DFT results

Al<sub>2</sub>AsSb (R3m, rhombohedral) / PBE0 / calculated energy gap: 1.88 eV
RhNiCu (P3m1, trigonal) / DFT (PBEsol) / total magnetic moment per atom: 0.35 Bohr magnetons per atom
Pb (Fm-3m) / SCAN / cell volume per atom: 30.9 Å³ per atom [experimental value: volume 30.33 Å³/atom (diffraction)]
SnSe2, sheet, two layers, parallel, Se over Sn / r2SCAN+D3(BJ) / interlayer binding energy E<sub>b</sub> of the two sheets: 0.258 J m-2